Simulation summary

At the r2SCAN level, orthorhombic TiIr(021) surface (No. 65) shows a surface formation energy of 1.98 J m-2.
According to HSE06, MgNb2O6 (P-421m) has a total magnetic moment per atom of 0.00 μB per atom.
At the r2SCAN+rVV10 level, EuOBr (P4/nmm) shows a mean atomic volume of 20.4 Å³ per atom. When it is measured, the volume is 20.57 Å³/atom (diffraction).
According to G₀W₀@r2SCAN, before the exciton, monoclinic strontium metaniobate has a one-shot GW bandgap before subtracting the exciton binding energy of 4.87 eV.
According to r2SCAN+rVV10, Sr2Cd2Bi3 (C2/m) has a mean atomic volume of 32.6 Å³ per atom.
According to PBEsol, LiEr3Ir2 (P4/mmm) has an average surface energy γ_avg of the Wulff particle of 0.94 J m-2, a surface area fraction of the dominant form on the equilibrium crystal shape of 39 %, a particle flatness (Wulff model) of 1.73, a crystal elongation from the Wulff construction of 1, a sphericity of the equilibrium crystal shape of 0.89 and an E_form (5 nm NP) of -0.421 eV per atom.
At the r2SCAN+rVV10 level, monoclinic Li6CdBi5 (No. 10) shows a shear modulus of 15 GPa and a Young's modulus of elasticity of 39 GPa.
At the RPBE level, orthorhombic FeCo6Al5(010) surface (No. 65) shows a workfunction of 4.62 eV.
According to r2SCAN+U, at the ground state's structure, Gd2SCl4 (C2/c) has a predicted Ce³⁺ 5d level position below the host CBM of 0.44 eV.
At the the study of a defect (r2SCAN, against HSE06's band edges) level, a Ni atom occupying an Al lattice site (NiAl) in monoclinic Ag2Al2SeS3 (No. 5) shows a defect formation enthalpy at mid-gap EF under the growth conditions most favourable to the defect of 0.90 eV.
At the r2SCAN level, zinc-blende cobalt monoxide shows a maximum local magnetic moment of 2.28 μ_B, a magnetization of 0.00 T and an energy of the lowest non-ferromagnetic order relative to the ferromagnetic state of -140.3 meV per magnetic atom. Experiment gives CoO (NaCl type) an ordered moment of 3.8 μB (for Co, low temperature, type 2 structure, moment 11.5 deg from [001], neutron diffraction).
At the r2SCAN level, tetragonal Ta2Mn(102) surface (No. 139) (non-spin-polarized) shows a surface formation energy of 3.12 J m-2.
According to HSE06, Zn2AlO2N (Cmc21) has an electron complexity factor (HSE06) of 1, a HSE06 conduction-band effective mass in the light-mass direction of 0.29 mₑ, a me* (HSE06, heaviest direction) of 0.30 mₑ, an assured Nv*K* for electrons (HSE06) of 1, an assured electron DOS mass mde calculated with the HSE06 hybrid functional of 0.29 mₑ and a min[E_CB2(k) − E_CB1(k)] for k near the CBM (HSE06, up to 5 eV) of 4.08 eV.
According to r2SCAN, Ga4AlN5 (I-4m2) has an enthalpy of formation of -0.84 eV per atom.
According to r2SCAN, the (012) surface of Mn5Al (P2/m) (remark: perhaps lowered by a distortion) has a surface formation energy of 1.78 J m-2.
According to r2SCAN, tetragonal Ba3Ir2Ga (No. 123) (remark: the magnetic order is undecided) has a maximum local magnetic moment of 0.02 μ_B, a magnetization of 0.02 T and a magnitude of the spin polarization at the Fermi level of 14 %.
At the r2SCAN+rVV10 level, BiCuOSe (P4/nmm) shows a crystallographic density Dx of 8.93 g/cm^3, a formation energy with respect to competing phases of -11 meV atom⁻¹ and a cohesive energy of the solid of 3.80 eV per atom. Experimentally, BiCuOSe (P4/nmm) has a density of 8.9 g/cm³ (298 K, theoretical density from cell).
At the vdW-DF3-opt2 level, trigonal hafnium ditelluride (No. 164) shows a crystallographic density Dx of 8.11 g/cm^3, a formation energy with respect to competing phases of -89 meV atom⁻¹ and a DOS(EF) of 0.29 per eV per atom.
According to r2SCANh, cubic Sr16MgGe14ReO48 (No. 225) has a crystallographic density Dx of 6.36 g/cm^3.
At the r2SCAN level, cubic VOs (No. 221) shows a maximum local magnetic moment of 0.82 μ_B, a magnetization of 0.31 T, a magnitude of the spin polarization at the Fermi level of 65 % and an energy of the lowest non-ferromagnetic order relative to the ferromagnetic state of 41 meV per magnetic atom.
At the r2SCAN level, the (10-11) surface of K3Tl(TeO3)2 (P-3) shows a surface formation energy of 0.19 J m-2.
At the r2SCAN level, tetragonal AgAlGeSe4 (No. 82) shows a B0 of 36 GPa.
At the r2SCAN+rVV10 level, N-phase sodium niobium oxide shows a mean atomic volume of 11.8 Å³ per atom. In the lab, it shows a volume of 11.93 Å³/atom (84 K, diffraction).
According to HSE06, orthorhombic TaVO5 (No. 62) has a computed E_gap of 3.65 eV.